Simulation summary

We ran DFT (PBEsol) on HfZrTa$_2$Ge$_2$ (hafnium zirconium tantalum germanide) (space group I4mm) and found that its formation energy per atom is -0.66 eV per atom.
When Sn2Zn2TeSSe2 (space group P3m1) (2 + 2 superlattice) is calculated with r²SCAN+rVV10, the crystal density is 5.144 g cm⁻³, the average nearest-neighbor distance ⟨d$_{NN}$⟩ is 2.568 Å, the a is 3.997 Å, the lattice parameter c is 32.01 Å, the average distance between S and its 3 nearest neighbours is 2.327 Å and the average distance between Te and its 3 nearest neighbours is 2.514 Å.
When NbIrSi (space group F-43m) is calculated with MS-B86bl (remark: doubtful), the hole conductivity effective mass (directional harmonic mean) is 0.400 m_e.
In experiments on PtNi3 (Pm-3m), the saturation moment per atom is 0.38 μB (Cu3Au type (L1_2), ordered, annealed, ordered; extrapolated to 0 K). We ran r2SCAN meta-GGA on L12 PtNi$_3$ and found that its net spin moment is 0.71 μB/atom.
We ran r²SCAN+D3(BJ) on WS$_2$ (tungsten disulfide) (space group R$\bar{3}$m) and found that its density of electronic states g(E) within roughly 0.4 eV on either side of the Fermi level is 0.387 states/eV per atom.
When ZrNb$_2$N (zirconium niobium nitride) (space group P4/nmm) is calculated with LAK, the volume per atom is 16.0 Å³ per atom.
We ran rev-vdW-DF2 on CdTiGa$_2$ intermetallic (space group P4/mmm) and found that its formation energy per atom is -0.23 eV per atom.
We ran r2SCAN meta-GGA on Sr3Ca3SeTeS4 (space group P1) (1 + 1 superlattice) and found that its volume per atom is 27.5 Å³ per atom.
In the lab, AgF2 (Pbca) shows a volume of 13.59 Å³/atom (diffraction). When AgF$_2$ (silver(II) fluoride) (space group Immm) is calculated with rev-vdW-DF2, the volume per atom is 14.4 Å³ per atom.
When TaNbB3 (space group Amm2) (1 + 1 superlattice) is calculated with r²SCAN-L (remark: doubtful: it includes the strain energy of another functional's geometry), the formation energy per atom is -0.73 eV per atom.
When MoCr$_2$ intermetallic (space group Fd$\bar{3}$m) is calculated with optPBE-vdW, the volume per atom is 13.2 Å³ per atom.
When Ga$_2$SSe$_2$ (space group I4$_1$md) is calculated with RS-DDH, the theoretical band gap E$_g$ is 3.02 eV.
When ordered TiSe$_{0.5}$S$_{0.5}$ (space group P$\bar{6}$m2) (1/1 superlattice) is calculated with GFN1-xTB (tight binding), the density of electronic states g(E) within roughly 0.4 eV on either side of the Fermi level is 3.191 states/eV per atom.
When Mg$_2$LiY intermetallic (space group P4/mmm) (2/2 superlattice) is calculated with HSE06 hybrid DFT, the formation energy per atom is -0.08 eV per atom.
When Gd$_2$VAsO$_8$ (space group I$\bar{4}$m2) (1/1 superlattice) is calculated with HISS, the largest local magnetic moment (spin contribution) is 6.941 Bohr magnetons.
We ran rev-vdW-DF2 on AgAuF$_4$ (silver tetrafluoroaurate) (space group Pmmn) (2/2 superlattice) and found that its density of electronic states g(E) within roughly 0.4 eV on either side of the Fermi level is 0.489 states/eV per atom.
When CdHgSeS (space group P3m1) (3/3 superlattice) is calculated with r2SCAN meta-GGA, the volume per atom is 22.0 Å³ per atom.
When ordered AlSb$_{0.5}$As$_{0.5}$ (space group P$\bar{6}$m2) (1/1 superlattice) is calculated with HSE06 hybrid DFT, the theoretical band gap E$_g$ is 0.00 eV.
We ran DFT (PBEsol) on Fe$_2$Co$_2$PtNi intermetallic (space group P6/mmm) (2/2 superlattice) and found that its crystal density is 11.64 g cm⁻³, its average nearest-neighbor distance ⟨d$_{NN}$⟩ is 2.366 Å, its a is 4.010 Å, its lattice parameter c is 9.905 Å, its average distance between Co and its 11 nearest neighbours is 2.514 Å and its average distance between Fe and its 11 nearest neighbours is 2.513 Å.
When Ti$_2$TaVN$_2$ (titanium tantalum vanadium nitride) (space group P4mm) is calculated with DFT (PBEsol), the theoretical band gap E$_g$ is 0.00 eV.
When CaRhO (calcium rhodium oxide) (space group P4$_2$/mmc) is calculated with DFT (PBEsol), the formation energy per atom is -1.30 eV per atom.
When Nb$_2$PB (space group P6$_3$/mmc) is calculated with rSCAN, the density of electronic states g(E) within roughly 0.4 eV on either side of the Fermi level is 0.260 states/eV per atom.
When Mo$_2$IrPt$_5$ intermetallic (space group Amm2) is calculated with r2SCAN meta-GGA, the volume per atom is 15.2 Å³ per atom.
We ran DFT (PBEsol) on Ca$_2$Pd$_2$Al$_2$SiGe (space group Pm) (2/2 superlattice) and found that its density of electronic states g(E) within roughly 0.4 eV on either side of the Fermi level is 0.435 states/eV per atom.
When a sheet of SiS2 is calculated with HSE06+D3, the theoretical minimum vertical band gap is 2.993 eV.
We ran r2SCAN meta-GGA on Ti$_4$GeB$_2$P (space group P$\bar{6}$m2) and found that its crystal density is 4.721 g cm⁻³, its average nearest-neighbor distance ⟨d$_{NN}$⟩ is 2.334 Å, its a is 3.241 Å, its lattice parameter c is 12.24 Å and its average distance between B and its 6 nearest neighbours is 2.244 Å.
We ran DFT (PBEsol) on LaPrCu$_2$O$_6$ (lanthanum praseodymium copper oxide) (space group R$\bar{3}$) (2/2 superlattice) and found that its crystal density is 7.468 g cm⁻³, its average nearest-neighbor distance ⟨d$_{NN}$⟩ is 2.032 Å, its a is 5.487 Å, its lattice parameter c is 25.73 Å, its average distance between La and its 9 nearest neighbours is 2.625 Å and its average distance between Pr and its 9 nearest neighbours is 2.523 Å.
We ran LAK on Cs$_2$SnGeI$_6$ (space group Fm$\bar{3}$m) (1/1 superlattice) (remark: doubtful: the gap is so narrow that the bands may be inverted) and found that its hole conductivity effective mass (directional harmonic mean) is 0.024 m_e.
We ran N12 on CuInSeS (space group I2$_1$2$_1$2$_1$) (1/1 superlattice) and found that its formation energy per atom is -0.40 eV per atom.
We ran r2SCAN meta-GGA on Ti$_2$Mo$_2$GeSi (space group P4mm) and found that its density of electronic states g(E) within roughly 0.4 eV on either side of the Fermi level is 0.797 states/eV per atom.
We ran LAK on VSnO$_4$ (vanadium tin oxide) (space group P$\bar{4}$2$_1$m) (2/2 superlattice) (remark: doubtful: it includes the strain energy of another functional's geometry) and found that its formation energy per atom is -2.35 eV per atom.
We ran r²SCAN+D3(BJ)-ATM on Au2InSn (space group P-6m2) (3 + 3 superlattice) and found that its formation energy per atom is -0.21 eV per atom.